Calculated properties

| Crystal | Space group | Case | measured | Method | Bulk modulus [GPa] |
|---|---|---|---|---|---|
| CsCl-type TiRu | - | - | - | PBEsol | 234 |
| InB$_{3}$N$_{4}$ | P-43m | (001) plane strained biaxially by -0.75% | - | PBEsol | 287 |
| rock-salt AgCl | Fm-3m | - | bulk modulus 44 GPa | LDA | 70 |
| HfGeO$_{4}$ | Cmmm | - | HfGeO4 (I41/a): bulk modulus 242 GPa | PBEsol | 228 |
| Ga$_{2}$AlN$_{3}$ | I-4m2 | - | - | PET-OMAD-S (machine-learned potential) | 185 |
| InBSb$_{2}$ | P-4m2 | - | - | LDA | 68 |
| hexagonal NbB$_{2}$ | - | 4 GPa | - | PET-OMAD-S (machine-learned potential) | 260 |
| half-Heusler LiCdAs | F-43m | - | - | PBEsol | 53 |
| CsCl-type YCu | - | - | bulk modulus 70.1 GPa (single crystal, from measured single-crystal elastic constants) | PET-OMAD-S (machine-learned potential) | 72 |
| SrLiP | P63/mmc | - | - | PBEsol | 48 |
| tetragonal ZnF$_{2}$ | - | - | bulk modulus 105.2 GPa (adiabatic) | PBEsol | 112 |
| BaMg$_{2}$SbAs | C2/m | - | - | PET-OMAD-S (machine-learned potential) | 41 |
| HgZn$_{2}$Se$_{2}$Te | P3m1 | - | - | PET-OMAD-S (machine-learned potential) | 53 |
| Ta2MoN3 | P-6m2 | - | - | PBEsol | 365 |
| Sr$_{2}$Ge | Pnma | - | - | PBEsol | 30 |
| xenotime-type LuPO$_{4}$ | - | 6 GPa | LuPO4 (I41/amd): bulk modulus 184 GPa (powder, high-pressure X-ray diffraction) | PBEsol | 189 |
| WNbCSi | Pmm2 | - | - | PBEsol | 239 |
| TaTiNbN3 | I4mm | - | - | PBEsol | 330 |
| rock salt NbC | - | - | bulk modulus 320 GPa (298 K, isothermal) | PBE | 303 |
| ScInGaN$_{3}$ | P3m1 | - | - | PET-OMat-S+D3(BJ) (machine-learned potential) | 193 |
| zinc blende GaN | - | - | GaN (wurtzite, P63mc): bulk modulus 207 GPa (single crystal, X-ray diffraction) | PBEsol | 188 |
| Li$_{2}$AgIn | F-43m | - | - | PBEsol | 53 |
| IrPdSi$_{2}$ | P4/mmm | - | - | r²SCAN+SOC | 203 |
| ScAgO$_{2}$ | P6$_{3}$/mmc | - | - | PBEsol | 137 |